How well do first-principles methods describe C12H12O4 (C2/m)?

Volume: calculated: optB88-vdW 8.493 Å³/atom; r²SCAN+D4 8.605 Å³/atom; HSE06+D3(BJ) 8.9 Å³/atom; rVV10 8.517 Å³/atom; r²SCAN+rVV10 8.59 Å³/atom; DFT-LDA 7.902 Å³/atom; SCAN+rVV10 8.232 Å³/atom; r²SCAN+D3(BJ) 8.544 Å³/atom | expt.: 9.20 Å³/atom (293 K, diffraction)